PBE+D3(BJ) gives cubic indium(III) nitride a cell volume per atom of 15.8 Å³ per atom. In the lab, InN (P63mc) shows a volume of 15.39 Å³/atom (diffraction). PBE+U gives Mn5SbCo2O12 (C2/m) a cell volume per atom of 10.4 Å³ per atom. PET-MAD-S 1.6 (machine-learned potential) predicts that Pt2IrNiSi4 (Pm) (+3% uniaxial strain along [001]) has a cell volume per atom of 14.3 Å³ per atom. PET-OMat-S (machine-learned potential) predicts that hexagonal TiCsBr$_3$ (No. 194) ((0001)-plane biaxial strain: +1%) has a cell volume per atom of 33.9 Å³ per atom. As measured, unstrained TiCsBr3 (P63/mmc) has a volume of 32.27 Å³/atom (diffraction). SevenNet-l3i5 (machine-learned potential) predicts that HfSi2N4 (Cc) has a cell volume per atom of 10.9 Å³ per atom. MACE-MPA-0 (machine-learned potential) predicts that trigonal MoZrN$_2$ (No. 164) (at 7.5 gigapascals) has a cell volume per atom of 11.1 Å³ per atom. DFT-LDA gives monoclinic Zn$_2$MgO$_3$ (No. 12) (-0.8% [100] uniaxial strain) a cell volume per atom of 9.4 Å³ per atom. PET-OMat-S (machine-learned potential) predicts that trigonal Al$_2$ScInN$_4$ (No. 156) (at 9 gigapascals) has a cell volume per atom of 12.3 Å³ per atom. DFT (PBE) gives orthorhombic AlGa$_3$As$_4$ (No. 25) a cell volume per atom of 23.9 Å³ per atom. MACE-MPA-0 (machine-learned potential) predicts that monoclinic NbTi$_2$HfN$_4$ (No. 10) (at 8 gigapascals) has a cell volume per atom of 10.2 Å³ per atom. DFT (PBE) gives bismoclite (bismuthyl chloride) (No. 129) a cell volume per atom of 20.4 Å³ per atom. When it is measured, the volume is 18.59 Å³/atom (diffraction). rigid-ion Morse (force field) predicts that ScAlO3 (C2/c) has a cell volume per atom of 9.8 Å³ per atom. As measured, ScAlO3 (Pnma) has a volume of 9.30 Å³/atom (diffraction). DFT (PBEsol) predicts that monoclinic TiZr$_2$HfN$_4$ (No. 10) ((001)-plane biaxial strain: +1.2%) has a cell volume per atom of 11.3 Å³ per atom. PET-OMAD-S (machine-learned potential) gives trigonal NbTaCN (No. 157) a cell volume per atom of 11.0 Å³ per atom. DFT (PBE) gives monoclinic Al$_5$In (No. 12) (+3% [001] uniaxial strain) a cell volume per atom of 18.3 Å³ per atom. DFT (PBEsol) predicts that wurtzite cadmium(II) sulfide (-2% [11$\bar{2}$0] uniaxial strain) has a cell volume per atom of 24.7 Å³ per atom. Experiment gives unstrained CdS (P63mc) a volume of 25.12 Å³/atom (diffraction).